First-principles data

CrN [P-6m2, No. 187], -2.4% biaxial strain in the (11-20) plane by AM05 -> volume 7.5 Å³/atom; vs measured: unstrained CrN (Fm-3m): volume = 8.92 Å³/atom (diffraction)
TaInO2 [P-6m2] by PBE -> volume 14.4 Å³/atom